DFT results

| formula | space group | system | theory | remark | result | experiment |
|---|---|---|---|---|---|---|
| H4CoO2Cl2 | #12 | - | PBEsol | - | magnetic moment 0.33 μB per atom | saturation moment per atom = 0.3333 μB (in a saturating field, 4 K, magnetization) |
| TiGeO4 | #166 | on the lattice of SnGeO4 | r2SCAN | doubtful | hole effective mass (harmonic mean over directions) 2.083 m_e | - |
| SrCo2ZrO6 | P4/mmm | at 9 GPa | PBEsol | - | ΔV/V -3.684 % | - |
| ZnPb | Pmma | - | r2SCAN | - | minimum optical phonon frequency ω_min at the Γ point (imaginary modes negative) 35.92 cm-1 | - |
| Cu5AgNiPt | #25 | +1.5% uniaxial strain along [001] | PBEsol | - | d_max from Ag to its first coordination shell 2.757 Å; average strain perpendicular to the loading direction -0.622 % | - |
| Mo2W2S5Se3 | #156 | - | r2SCAN+D3(BJ) | - | minimum optical phonon frequency ω_min at the Γ point (imaginary modes negative) 18.02 cm-1 | - |
| zinc-blende ZnS | F-43m | - | PBE | doubtful: it includes the strain energy of another functional's geometry | energy per atom referenced to form 1 in space group P63mc -1.62 meV/atom | - |
| fluorite-type CuAl2 | - | - | PET-OMat-S (machine-learned potential) | - | volume per atom 16.0 Å3/atom | CuAl2 (I4/mcm): volume = 14.96 Å³/atom (diffraction) |
| AlScO3 | #12 | +1.6% biaxial strain in the (001) plane, other dimensions held | rigid-ion Morse (force field) | - | ΔE vs. the undeformed cell 7.391 meV/atom; half-trace of the in-plane stress tensor (compression negative) 6.543 GPa | - |
| Sn2ZrTiO6 | Amm2 | +1.5% biaxial strain in the (001) plane, other dimensions held | PBE | - | ΔE vs. the undeformed cell 5.194 meV/atom; half-trace of the in-plane stress tensor (compression negative) 4.148 GPa | - |
| VTeF2 | #123 | - | r2SCAN+rVV10 | not the ground state | magnetic moment 0.51 μB per atom | - |
| t-ZrO2 | - | -0.8% uniaxial strain along [100] | GW (G0W0@LDA) | - | computed E_g^dir 5.853 eV | ZrO2 (tetragonal, P42/nmc): smallest direct gap = 5.87 eV (film, nanostructure, 5 nm layers in Al2O3 nanolaminate, Al2O3 absorption subtracted, optical transmission and reflection) |
| rhombohedral TiBaO3 | - | +3% biaxial strain in the (0001) plane | PBEsol | - | a-axis lattice constant 5.827 Å; c lattice constant 6.902 Å; theoretical density 5.723 g cm⁻³; mean NN distance 2.052 Å; min. Ba–1NN distance 2.778 Å; d_max from Ba to its first coordination shell 2.928 Å | unstrained TiBaO3 (P4mm): density = 5.9 g/cm³; unstrained TiBaO3 (R3m): a = 5.657, c = 6.957 Å (diffraction) |
| Sc2BAlN4 | #123 | - | PBEsol | - | theoretical density 3.991 g cm⁻³; mean NN distance 1.970 Å; a-axis lattice constant 3.022 Å; c lattice constant 8.372 Å; average nearest-neighbor distance at the 6-coordinate B site 2.047 Å | - |
| ordered In0.5Al0.5Sb | #115 | +1.5% shear strain between [001] and [110] | LDA | - | m_e* 0.04 m_e | - |
| Y3Al5N8 | Cmm2 | - | PW91 | - | hole effective mass (harmonic mean over directions) 0.439 m_e | - |